At the HSE12 level, a (010)-oriented orthorhombic Al$_2$BAs$_3$ surface (space group Imm2, No. 44) (17.1 Å thick) (remark: doubtful: it includes the strain energy of another functional's geometry) shows a surface energy σ of 1.08 J/m².
According to r²SCAN, a neutral tin vacancy ($\mathrm{V_{Sn}}$) (site 1 of 3) in monoclinic SnSi$_3$ (space group Pm, No. 6) (24-atom supercell, Si-rich conditions) has a ΔE$_f$ of 1.42 eV.
According to HSE, tetragonal RhCo$_2$Fe$_5$ (space group I4/mmm, No. 139) has a DOS within ~0.4 eV of E$_F$ of 0.221 states/eV per atom, a spin polarization around the Fermi energy of -12.82 % and a maximum spin magnetic moment on a single atom of 3.244 μB.
According to HSE, neutral titanium on the ruthenium site ($\mathrm{Ti_{Ru}}$) (next to 8 Ru and 4 Ti) in tetragonal Ru$_6$NbTi (space group P4/mmm, No. 123) (32-atom supercell, referenced to the pure elements) (remark: doubtful: it includes the strain energy of another functional's geometry) has a ΔE$_f$ of -1.13 eV.
At the PET-OMat-S+D3(BJ) (machine-learned potential) level, As substituting for S (site 1 of 3) in monoclinic Ga2S3 (space group Cc) (1 in 24) shows a substitutional energy of 2.00 eV.
According to r²SCAN, molybdenum-site copper ($\mathrm{Cu_{Mo}}$) in scheelite-type strontium molybdate (space group I4$_1$/a, No. 88) (1-in-4 replacement) has a total spin magnetic moment of the cell of 5 μB and a maximum spin magnetic moment on a single atom of 0.973 μB.
According to HSE, a (11$\bar{2}$0)-oriented hexagonal LiNaO$_2$ surface (space group P6$_3$/mmc, No. 194) (4.9 Å thick) has a surface energy σ of 0.77 J/m².
According to r2SCAN+rVV10, an isolated sheet of orthorhombic AgHS (space group Aem2, No. 39) (1 layer thick) has an E$_{vac}$ − E$_{VBM}$ of 5.55 eV.
At the GGA-PBEsol level, the (100) surface of LaPtBN (space group P4/nmm) (9.5 Å film) shows a surface energy σ of 1.78 J/m².
At the r²SCAN level, neutral zinc on the lanthanum site ($\mathrm{Zn_{La}}$) in rhombohedral ZnAg$_2$La (space group R$\bar{3}$m, No. 166) (simulation box of 32 atoms) shows an average outward movement of the atoms coordinating the defect site of -0.013 Å and a greatest distance moved by any host atom of 0.423 Å.
According to HSE, tin-site lutetium ($\mathrm{Lu_{Sn}}$) in ilmenite cadmium metastannate (1-in-8 replacement) has a calculated maximum gap around the Fermi energy of 2.473 eV, a calculated ε(lowest unoccupied) − ε(highest occupied) of 0.000 eV, a total spin magnetic moment of the cell of 1 μB and a maximum spin magnetic moment on a single atom of 0.099 μB. As measured, undoped CdSnO3 (ilmenite, R-3) has a band gap of 3.07 eV.
According to r2SCAN+SOC, a neutral Zn vacancy in Zr3Pd2Zn (space group P4mm) (24-atom cell) has a DOS within ~0.4 eV of E$_F$ of 0.804 states/eV per atom.
According to optB86b-vdW, Ta2Pd (space group Fmmm) has a DOS within ~0.4 eV of E$_F$ of 0.776 states/eV per atom.
According to SOGGA, the (100) surface of Sr3Cr2O8 (space group C2) (12.9 Å film) has a net spin moment of 0.15 μB per atom.
At the MACE-MPA-0 (machine-learned potential) level, tellurium-site bromine ($\mathrm{Br_{Te}}$) in hexagonal In$_3$Y$_{10}$Te$_3$ (space group P$\bar{6}$2m, No. 189) (1-in-6 replacement) shows a substitutional energy of 1.12 eV.
At the HSE level, a neutral oxygen vacancy ($\mathrm{Vac_{O}}$) (4-fold site) in triclinic Mn$_2$V$_2$O$_7$ (manganese pyrovanadate) (space group P$\bar{1}$, No. 2) (simulation box of 66 atoms) (remark: doubtful) shows a calculated maximum gap around the Fermi energy of 0.724 eV. As measured, undoped Mn2V2O7 (beta, monoclinic thortveitite-like, C2/m) has a band gap of 1.75 eV (powder, UV-vis diffuse reflectance).
According to HSE, the (010) surface of WSb2S (space group C2/m) (7.9 Å film) has a calculated E$_{gap}$ of 0.00 eV.
According to r2SCAN+rVV10, rhombohedral AlZn$_8$Pt$_6$ (space group R$\bar{3}$, No. 148) has a DOS within ~0.4 eV of E$_F$ of 0.356 states/eV per atom.
According to HISS, titanium-site lead ($\mathrm{Pb_{Ti}}$) in B27-titanium monoboride (x_Pb = 25%) has a DOS within ~0.4 eV of E$_F$ of 0.201 states/eV per atom.
At the GGA-PBEsol level, gallium-site molybdenum ($\mathrm{Mo_{Ga}}$) (site 1 of 2) in beta-gallium(III) selenide (space group Cc, No. 9) (1-in-12 replacement) shows a substitutional energy of 2.59 eV.
According to HSE, monoclinic Au$_3$Sr$_2$BaO$_6$ (space group C2/m, No. 12) has a calculated E$_{gap}$ of 0.00 eV.
At the GGA-PBEsol level, a (110)-oriented orthorhombic Ni$_3$Co$_4$Ru surface (space group Pmm2, No. 25) (6.1 Å thick) shows a work function φ of 5.20 eV.
At the PET-OMat-S (machine-learned potential) level, Ti4Mn16AlGa3 (space group P-43m) shows an E$_f$ of -0.21 eV per atom.
At the r²SCAN level, monoclinic BiSbO$_3$ (space group P2$_1$, No. 4) (remark: doubtful: it includes the strain energy of another functional's geometry) shows an excess enthalpy over a mechanical mixture of P21/c Bi$_2$O$_3$ and P21/c Sb$_2$O$_3$ of -7.790 meV atom⁻¹.
At the DD-PBE0 level, a neutral barium vacancy ($\mathrm{V_{Ba}}$) (site 3 of 3) in monoclinic Bi$_2$Ba$_4$O (space group P2$_1$/m, No. 11) (simulation box of 28 atoms) (remark: doubtful: a hybrid seldom loses a moment, so this one has probably kept a false state from its start) shows a calculated maximum gap around the Fermi energy of 0.580 eV, a total spin magnetic moment of the cell of 0.000 μB and a maximum spin magnetic moment on a single atom of 0.255 μB.
According to r²SCAN, a slab model of the (110) surface of InPt$_2$Sc (about 7 Å thick, with aluminum in place of the outermost indium) (remark: doubtful) has a DOS within ~0.2 eV of E$_F$ of 0.328 states/eV per atom.
At the BEEF-vdW level, Lu substituting for Y in YPt2Cu (space group I4/mmm) (1 in 8) shows a DOS within ~0.4 eV of E$_F$ of 0.340 states/eV per atom.
According to SCAN, cubic NiSrBaSbO$_6$ (space group F$\bar{4}$3m, No. 216) has a DOS within ~0.4 eV of E$_F$ of 0.157 states/eV per atom.
According to optPBE-vdW, platinum-site iridium ($\mathrm{Ir_{Pt}}$) in tetragonal Ni$_2$PtCo (space group P4mm, No. 99) (1-in-8 replacement) (remark: doubtful: it includes the strain energy of another functional's geometry) has a substitutional energy of 0.34 eV.
At the r²SCAN level, a neutral N interstitial in Ta4Al3 (space group P6/mmm) (28-atom cell) shows a greatest distance moved by any host atom of 0.444 Å.
At the HSE level, a (100)-oriented monoclinic Al$_6$P$_5$Sb surface (space group C2, No. 5) (17.7 Å thick) shows a calculated smallest direct gap of 1.448 eV.
According to HSE, Zr2PdGa (space group P4/mmm) (remark: doubtful) has an average electron speed at the Fermi level of 3.794 10⁵ m/s.